{"formula": "Zn₃N₂", "sg": "C2/m", "xc": "hybrid DFT (HSE06)", "calculated energy band gap [eV]": 0.50, "measured": "Zn3N2 (cubic anti-bixbyite, Ia-3): optical gap = 1.35 eV (film, optical transmittance and reflectance)"}
{"formula": "Ca₃Mg₂Te₅", "sg": "P6₃/mmc", "xc": "DD-RSH-CAM with spin-orbit coupling", "calculated energy band gap [eV]": 2.60}
{"formula": "KCo5O8", "sg": "P21/m", "case": "no spin", "xc": "r2SCAN+U", "calculated energy band gap [eV]": 1.43}
{"formula": "OsAl", "sg": "Pm3̄m", "xc": "DFT (r2SCAN)", "calculated energy band gap [eV]": 0.00, "measured": "band gap = 0 eV (a metal, no gap)"}
{"formula": "TlSr₂MoReTcO₁₂", "sg": "C2/c", "xc": "hybrid DFT (HSE06)", "calculated energy band gap [eV]": 1.73}
{"formula": "Ba₅Ru₂O₉(O₂)", "sg": "C2/c", "xc": "hybrid DFT (HSE06)", "calculated energy band gap [eV]": 2.72}
{"formula": "AgMg6GaS8", "sg": "Cm", "xc": "hybrid DFT (HSE06)", "calculated energy band gap [eV]": 2.56}
{"formula": "Ti14V8SiCH3Se42", "sg": "R3", "xc": "r2SCAN+rVV10", "calculated energy band gap [eV]": 0.00}
{"formula": "Cs₂Pt(TeO₃)Cl₂", "sg": "P1̄", "xc": "r2SCAN+rVV10", "calculated energy band gap [eV]": 1.91}
{"formula": "Ba₂Ge", "sg": "Pnma", "xc": "hybrid DFT (HSE06)", "calculated energy band gap [eV]": 0.31}
{"formula": "CdGa₂P₄H₄", "sg": "I4̄", "xc": "hybrid DFT (HSE06)", "calculated energy band gap [eV]": 2.96}
{"formula": "CrV₅F₂₄", "sg": "P1̄", "xc": "hybrid DFT (HSE06)", "calculated energy band gap [eV]": 2.75}
{"formula": "ZnMoPoO₆", "sg": "P2₁2₁2", "xc": "hybrid DFT (HSE06)", "calculated energy band gap [eV]": 4.39}
{"formula": "CaY₃Si₈CN₁₃", "sg": "P3", "xc": "hybrid DFT (HSE06)", "calculated energy band gap [eV]": 4.36}
{"formula": "CuGaTeSe", "sg": "I2₁2₁2₁", "xc": "HSE06 with spin-orbit coupling", "calculated energy band gap [eV]": 1.16, "measured": "CuGaTeSe (I-42d): band gap = 1.4 eV (film, optical transmittance and reflectance)"}
{"formula": "norbergite-type Al₃BO₆", "xc": "hybrid DFT (HSE06)", "calculated energy band gap [eV]": 7.59}
{"formula": "VSe₂", "sg": "Pnnm", "xc": "r2SCAN+rVV10", "calculated energy band gap [eV]": 0.57}
{"formula": "La₁₂Sn₃TcO₂₄", "sg": "R3̄", "xc": "hybrid DFT (HSE06)", "calculated energy band gap [eV]": 2.41}
{"formula": "LiMgAlSi₃As₆", "sg": "P2₁", "xc": "HSEsol", "calculated energy band gap [eV]": 1.63}
{"formula": "K₂Ti₂S₅", "sg": "C2/c", "xc": "r2SCANh", "calculated energy band gap [eV]": 2.11}
{"formula": "In20Sn3N24", "sg": "P31m", "xc": "hybrid DFT (HSE06)", "calculated energy band gap [eV]": 0.45}
{"formula": "Cs2Hf2CP2", "sg": "I4/mmm", "xc": "hybrid DFT (HSE06)", "calculated energy band gap [eV]": 0.00}
{"formula": "AlSiS₃", "sg": "R3̄", "xc": "hybrid DFT (HSE06)", "calculated energy band gap [eV]": 3.33}
{"formula": "HfO2", "sg": "Pca21", "xc": "hybrid DFT (HSE06)", "calculated energy band gap [eV]": 6.08, "measured": "HfO2 (phase not stated): band gap = 5.65 eV (indirect)"}